With DFT (LDA), we obtain for orthorhombic CoMn₂AuO₄ (Pmmm, No. 47) a mean density of states in a window of roughly ±0.2 eV centred on EF of 0.415 states/eV per atom, a DOS spin polarization near EF of 28.49 % and a max. atomic spin moment ms of 3.961 Bohr magnetons. Calculations on cubic Ba₂SbPO₆ (Fm3̄m, No. 225) with MACE-MPA-0 (machine-learned potential) yield a frequency of the lowest Γ-point optical mode (negative values denote imaginary frequencies) of -191.4 cm-1. With r2SCAN+D4, we obtain for trigonal ZnCd₂MgO₄ (P3m1, No. 156) a reciprocal of the direction-averaged inverse hole effective mass of 0.528 m0. Calculations on tetragonal FeGe₂ (P4/mmm, No. 123) with MACE-MPA-0 (machine-learned potential) yield a stiffness matrix element C44 of 63.81 GPa, a Poisson's ratio (Voigt–Reuss–Hill average) of 0.300, a longitudinal wave speed cL in a polycrystal of 5.385 km/s, a vt (polycrystal) of 2.878 km/s and a Debye temperature from elastic constants of 392.7 K. Calculations on orthorhombic Ru₃MoZr₂Si₃ (Amm2, No. 38) (ε_[100] = +1%, uniaxial) with DFT-PBE yield a calculated energy gap of 0.00 eV. With DFT-PBEsol, we obtain for fluorite-type LaH₂ (Fm3̄m, No. 225) (fluorite (C1) input geometry) an a-axis length of 5.592 Å, a theoretical density of 5.354 g/cm3, an avg. NN distance rNN of 2.421 Å and a shortest La–X distance (X any atom) of 2.421 Å. When it is measured, a = 5.663 Å (cubic, 0 K) and the density is 5.14 g/cm³ (fcc). Calculations on Pb3Cd2Se5 (C2/m) (+2% biaxial strain in the (001) plane) with MACE-MPA-0 (machine-learned potential) yield a volume of 28.3 Å³/atom. Calculations on trigonal Mo₂W₂S₇Se (P3m1, No. 156) (-2% equibiaxial strain in (0001)) with DFT (LDA) yield an electron effective mass m* of 0.51 m0. With rev-vdW-DF2, we obtain for MgZnAsCl (P3m1) (remark: doubtful: the cell's symmetry or starting geometry may have kept it from a lower structure) a volume of 26.5 Å³/atom. Calculations on orthorhombic Ni₉PtFeMn (Amm2, No. 38) with DFT (LDA) yield a net magnetic moment μ of 0.92 μB per atom. With DFT-r2SCAN, we obtain for HfV2TiSi8 (Cm) (+1% biaxial strain in the (001) plane) a volume of 14.2 Å³/atom. Calculations on monoclinic Cu₄Ag (C2/m, No. 12) (+1% equibiaxial strain in (100)) with MACE-MPA-0 (machine-learned potential) yield an energy relative to the unstrained structure of 0.711 meV/atom and a half-trace of the in-plane stress tensor (compression negative) of 0.742 GPa. Calculations on a sheet of NaBiCl4 (+1% biaxial strain in its plane) with HSE06@PBE yield a conduction band minimum below the vacuum level of 4.42 eV. With RPBE, we obtain for rocksalt ScN (Fm3̄m, No. 225) (ε_[001] = +2%, uniaxial) a volume of 11.9 Å³/atom. When unstrained ScN (Fm-3m) is measured, the volume is 11.46 Å³/atom (diffraction). Calculations on LaAl2 (Fd-3m) (on the lattice of CaAl2) with DFT-r2SCAN yield a mean density of states in a window of roughly ±0.2 eV centred on EF of 0.548 states/eV per atom. With DFT-PBE, we obtain for trigonal InLiB₂Si₂ (P3̄m1, No. 164) (pressurized to 3 GPa) a volume of 14.4 Å³/atom. With rev-vdW-DF2, we obtain for orthorhombic SbCoO₂S (Pmm2, No. 25) (pressurized to 4.5 GPa) an a-axis length of 3.467 Å, a b lattice parameter of 4.159 Å, a unit cell dimension c of 4.753 Å, a theoretical density of 5.931 g/cm3, an avg. NN distance rNN of 2.015 Å and an average Sb-site bond length (8 nearest neighbors) of 2.641 Å. Calculations on rhombohedral Al₂PCl (R3̄m, No. 166) (in the In₂PCl lattice) with DFT-r2SCAN yield a mean density of states in a window of roughly ±0.2 eV centred on EF of 0.302 states/eV per atom. With SCAN, we obtain for rhombohedral ReW (R3̄m, No. 166) (pressurized to 16 GPa) (remark: doubtful: it includes the strain energy of another functional's geometry) a ΔH relative to the CsCl structure type of 228.8 meV/atom. With GFN1-xTB (tight binding), we obtain for orthorhombic Sn₂GeSi (Pmm2, No. 25) (-0.5% equibiaxial strain in (001)) an energy relative to the unstrained structure of 0.362 meV/atom and a half-trace of the in-plane stress tensor (compression negative) of -0.379 GPa. Calculations on rhombohedral SnSrS₃ (R3m, No. 160) (pressurized to 1.5 GPa) with rev-vdW-DF2 yield a relative volume variation of -2.632 %. With PBE+D3(BJ), we obtain for WPCl (P-6m2) a theoretical density of 8.188 g/cm3, an avg. NN distance rNN of 2.503 Å, an a-axis length of 3.012 Å, a unit cell dimension c of 12.92 Å and an average Cl-site bond length (3 nearest neighbors) of 2.526 Å. With PBE+D3(BJ), we obtain for cubic SnCu₂Ag (Fm3̄m, No. 225) ((111) biaxial strain, ε∥ = +4.5%, ε⊥ = 0) a calculated energy gap of 0.00 eV. Calculations on rhombohedral InScO₃ (R32, No. 155) with DFT-HSE06 yield a calculated Eg (direct) of 4.750 eV. With DFT-PBE, we obtain for Zn2Bi (P6/mmm) a mean density of states in a window of roughly ±0.2 eV centred on EF of 0.416 states/eV per atom and a mean magnitude of the group velocity on the Fermi surface of 11.33 10⁵ m/s. Calculations on cubic Te (Pm3̄m, No. 221) (pressurized to 2 GPa) with SevenNet-0 (machine-learned potential) yield a volume of 31.5 Å³/atom. In the lab, Te (P3121) at ambient pressure shows a volume of 34.00 Å³/atom (diffraction). Calculations on orthorhombic HfCoSc₂Ge₃ (Pnma, No. 62) with DFT-PBE yield a volume of 17.4 Å³/atom. Calculations on hexagonal Zn₄KPO₃ (P6̄m2, No. 187) with DFT-PBE yield a reciprocal of the direction-averaged inverse hole effective mass of 0.269 m0. Calculations on Ti4C3 (R-3m) (+3% biaxial strain in the (10-10) plane) with GFN1-xTB (tight binding) (remark: doubtful: it relaxed to a cell whose proportions differ from the given one's by over 8%) yield a volume of 12.6 Å³/atom. With PET-OMAD-S (machine-learned potential), we obtain for rhombohedral NbKO₃ (R3m, No. 160) (+0.8% equibiaxial strain in (0001)) a volume of 13.0 Å³/atom. Experimentally, unstrained NbKO3 (P4mm) has a volume of 12.98 Å³/atom (diffraction). Calculations on an atomically thin sheet of ZrPbBr₆ (in-plane strain: +3%, biaxial) with HSE06@PBE yield a conduction band minimum below the vacuum level of 3.60 eV. Calculations on orthorhombic Sn₂Zn₃Ni₃ (Pmm2, No. 25) (uniaxially strained by +2% along [001], zero transverse strain) with DFT-PBE yield a mean density of states in a window of roughly ±0.2 eV centred on EF of 0.457 states/eV per atom, an energy relative to the unstrained structure of 1.376 meV/atom and a uniaxial stress σ (positive in tension) of 1.657 GPa.